Calculations on trigonal Sc3HfAl2C2 [P3m1] with PBEsol yield an atomic volume of 17 A^3/atom.
Calculations on CaGaInS4 [P4/nbm] with r2SCAN+rVV10 yield an atomic volume of 23 A^3/atom.
With EAM (force field), we obtain for monoclinic NiCu [C2/m] an atomic volume of 11 A^3/atom.
With BEEF-vdW, we obtain for Ga3PO7 [R3m] an atomic volume of 12 A^3/atom. Measurements on it find a volume of 10.98 Å³/atom (293 K, diffraction).